{"compound": "Ir₂RhTe₄Se₂", "space_group": "C2/m, no. 12", "method": "DFT (PBEsol)", "total magnetic moment per atom [μB per atom]": 0.00}
{"compound": "BaSiAs₂", "space_group": "C2/m, no. 12", "method": "the study of doping limits (r2SCAN, against HSE06's band edges)", "E_C − E_F at the n-type doping limit [eV]": 0.33}
{"compound": "TiN/AlN/GaN structure at −1% strain with an 8-monolayer-thick barrier and In in channel monolayer 2", "method": "Our DFT code (LDA)", "remark": "planes in order from the GaN", "minimum nitride-plane buckling [Å]": 0.56, "electron gas depth [Å]": 3.48, "subband energy separation [eV]": 0.937}
{"compound": "fourfold vacancy in HfO2 at Δμ(O) = −3 eV", "method": "VASP (PBEsol, Makov-Payne)", "first-electron thermal trap depth below the CBM [eV]": 1.83, "relaxation energy for the first trapped electron [eV]": 1.11, "U parameter of the defect centre [eV]": 0.350, "binding energy [eV]": 0.000}
{"compound": "SnTi₂PbO₆", "space_group": "R-3, no. 148", "method": "r2SCAN+rVV10", "formation energy per atom [eV per atom]": -2.57}
{"compound": "Chevrel-phase lead molybdenum sulfide", "method": "DFT (r2SCAN)", "remark": "the magnetic order is undecided", "max. atomic moment [μ_B]": 0.12, "saturation magnetisation μ_0M_s [T]": 0.06, "unsigned degree of spin polarisation at E_F [%]": 11, "energy of the lowest non-ferromagnetic order relative to the ferromagnetic state [meV per magnetic atom]": 1}
{"compound": "ordered Ba₀.₅Sr₀.₅O", "space_group": "P4/nmm, no. 129", "method": "DFT (r2SCAN)", "formation energy per atom [eV per atom]": -2.84}
{"compound": "beryllium-doped AlAs with a dopant concentration of 10^18.1 cm⁻³, grown at 600 °C and anion share 0.42", "method": "VASP (PBEsol with hybrid band edges)", "log₁₀ of the free-hole density n_h in cm⁻³": 17.22, "acceptor binding energy [eV]": 0.0690, "log10 of the compensating charge density in cm⁻³": 17.61, "chemical-potential supersaturation [eV]": 0.0544}
{"compound": "solid solution of 10 mol% GaP in GaAs, Mg-doped at a level of 10^18.9 cm⁻³, grown under hydrogen (10^−2 bar, 1000 °C, anion share 0.8) and thermally annealed at 500 °C", "method": "Our DFT code (r2SCAN)", "log₁₀ of the free-hole density n_h in cm⁻³": 18.88, "log₁₀ solid solubility (cm⁻³)": 19.96, "chemical-potential supersaturation [eV]": -0.504}
{"compound": "Au₂CuZr(3 1 1) surface", "space_group": "Fm-3m, no. 225", "method": "DFT (r2SCAN)", "vacuum work function [eV]": 4.05}
{"compound": "Hf₂Al₂Ba₄O₁₁", "space_group": "Cm, no. 8", "method": "DFT (r2SCAN)", "volume [Å^3/atom]": 14.9}
{"compound": "thorium tungstate (ThW₂O₈)", "space_group": "P-3m1, no. 164", "method": "DFT (r2SCAN)", "hole effective mass in the heaviest direction [m₀]": 10.17, "VB1–VB2 splitting at the VBM [eV]": 0.01, "minimum energy separation to the next conduction band for states near the CBM [eV]": 0.00, "smallest separation ΔE_min to the next band for near-edge hole states [eV]": 0.00}
{"compound": "NaBH3", "space_group": "C2/m", "method": "DFT (r2SCAN)", "ρ [g/cm³]": 1.28, "ΔE vs. competing phases [meV atom⁻¹]": 2, "atomization energy per atom [eV per atom]": 3.22}
{"compound": "AlPO₄ cancrinite framework at a temperature of 351 K and a pressure of 8 bar", "system": "feed: 10% CF₄ in N₂, blowdown to 0.02 bar", "method": "Our DFT code (r2SCAN-D4)", "working capacity (WC) [mmol/g]": 0.638}
{"compound": "InTlCl₆(1 1 -1) surface", "space_group": "C2, no. 5", "method": "r2SCAN+rVV10", "surface energy per unit area [J/m²]": 0.26}
{"compound": "Pd₉TcCAs", "space_group": "Pmm2, no. 25", "method": "DFT (r2SCAN)", "formation energy per atom [eV per atom]": -0.04}
{"compound": "magnesium fluoride (MgF₂)", "space_group": "Pbcn, no. 60", "method": "DFT (r2SCAN)", "volume [Å^3/atom]": 10.7, "observed": "MgF2 (P42/mnm): volume 10.88 Å³/atom (diffraction)"}
{"compound": "NV⁻ in diamond", "method": "ΔSCF r2SCAN with transition dipole from the orbitals", "radiative decay lifetime [ns]": 21.1}
{"compound": "orthorhombic tantalum(V) nitride", "method": "r2SCAN+rVV10", "K [GPa]": 264, "G [GPa]": 109, "Young's modulus [GPa]": 286}
{"compound": "NiSmGe(1 0 1) surface", "space_group": "Pnma, no. 62", "system": "spin-unpolarized", "method": "DFT (r2SCAN)", "vacuum work function [eV]": 2.78}
{"compound": "InNi₄Nd", "space_group": "F-43m, no. 216", "method": "DFT (r2SCAN)", "formation energy per atom [eV per atom]": -0.29}
{"compound": "Al₂MgSiO₆", "space_group": "R3, no. 146", "method": "hybrid DFT (HSE06)", "calculated smallest direct gap [eV]": 7.80}
{"compound": "Sm2Pd2Pb", "space_group": "P4/mbm", "method": "DFT (r2SCAN)", "remark": "4f levels left out", "calculated band gap [eV]": 0.00}
{"compound": "Y2Ti5AlSi2", "space_group": "I4/mmm", "method": "DFT (r2SCAN)", "volume [Å^3/atom]": 19.1}
{"compound": "CaGeCl₄", "space_group": "C2/m, no. 12", "method": "vdW-DF-cx", "volume [Å^3/atom]": 27.0}
{"compound": "Li₃SbO₃", "space_group": "R-3, no. 148", "method": "hybrid DFT (HSE06)", "calculated band gap [eV]": 3.98}
{"compound": "Pt₂PdCs₂Se₄", "space_group": "Fmmm, no. 69", "method": "r2SCAN+rVV10", "formation energy per atom [eV per atom]": -0.83}
{"compound": "FeSi2", "space_group": "Fm-3m", "method": "DFT (PBE)", "total magnetic moment per atom [μB per atom]": 0.07}
{"compound": "TiN metal gate on 1.9 nm HfO₂ over 0.7 nm SiO₂ (cap plane: 2 Zr, oxygen plane: 3 N, contact plane: 4 Mo)", "method": "drift-diffusion with the PBEsol barrier (HSE06 oxide band edges)", "V_T [V]": 0.440, "channel sheet density N_s [10¹²/cm²]": 3.69}
{"compound": "Al₄Ir₄Ba", "space_group": "P4/nmm, no. 129", "method": "DFT (r2SCAN)", "calculated band gap [eV]": 0.00}
{"compound": "FeLuB₄", "space_group": "Pbam, no. 55", "method": "DFT (r2SCAN)", "ρ [g/cm³]": 8.28, "atomization energy per atom [eV per atom]": 6.22, "total density of states (TDOS) at E_F [per eV per atom]": 0.187}
{"compound": "URaO₄", "space_group": "R-3m, no. 166", "method": "hybrid DFT (HSE06)", "calculated band gap [eV]": 3.28}